Computed values

Crystal; Symmetry; Case; experimental value; Functional; Remark; Result
Al₄HgMn₂Ni; Pmmm, #47; -; -; PET-OMat-S (machine-learned potential); -; atomic volume 14.3 Å³ per atom
AlB₅N₆; P-62m, #189; -; -; r²SCAN+D4; -; calculated bandgap 4.42 eV
MoSe2; -; sheet, +2% biaxial strain in its plane; -; PBE0@PBE; -; E_vac − E_CBM 3.30 eV
HfZrO₄ (HZO); P2₁, #4; ε_biax = -2.4% in the (001) plane; -; DFT (PBEsol); -; "unit-cell parameter a 4.980 Å; b 5.062 Å; unit cell dimension c 5.391 Å; density 8.252 g/cm3; average distance from each atom to its closest neighbor 2.040 Å; distance from oxygen to the closest atom in its first coordination shell 1.996 Å"
HfSi₄Ti₂V; Pmm2, #25; -; -; PET-OMAD-S (machine-learned potential); -; lowest optical phonon frequency at Γ (imaginary shown as negative) 71.45 cm-1
AlB2-type tantalum diboride; -; -; volume 8.81 Å³/atom (diffraction); DFT (r2SCAN); -; atomic volume 9.1 Å³ per atom
Ca₃CrFeO₆; R-3c, #167; -; -; PBE+U; -; magnetic moment 0.18 μ_B/atom
In2GaN2As; Imm2; -; -; DFT (PBEsol); -; "density 6.397 g/cm3; average distance from each atom to its closest neighbor 2.107 Å; unit-cell parameter a 3.683 Å; b 10.73 Å; unit cell dimension c 5.286 Å; average of the 4 shortest interatomic distances from the N site 2.138 Å"
Ta2W3C2N3; P3m1; +1% biaxial strain in the (0001) plane, other dimensions held; -; DFT (PBE); -; calculated bandgap 0.00 eV
As₅In₆Sb; P3m1, #156; -; -; r²SCANh; doubtful: the run may have ended in a false, metastable or unconverged electronic or spin state; calculated bandgap 0.29 eV
Co₄GeNi₄Si₃; Pm, #6; +2% [010] uniaxial strain, lateral dimensions fixed; -; DFT (PBEsol); -; calculated bandgap 0.00 eV
PbHfO₃ (lead hafnate); P4mm, #99; -; -; DFT (PBEsol); -; "unit-cell parameter a 4.095 Å; unit cell dimension c 4.179 Å; density 10.28 g/cm3; average distance from each atom to its closest neighbor 2.131 Å; distance from oxygen to the closest atom in its first coordination shell 1.978 Å; maximum distance from O to its first-shell neighbors 2.201 Å"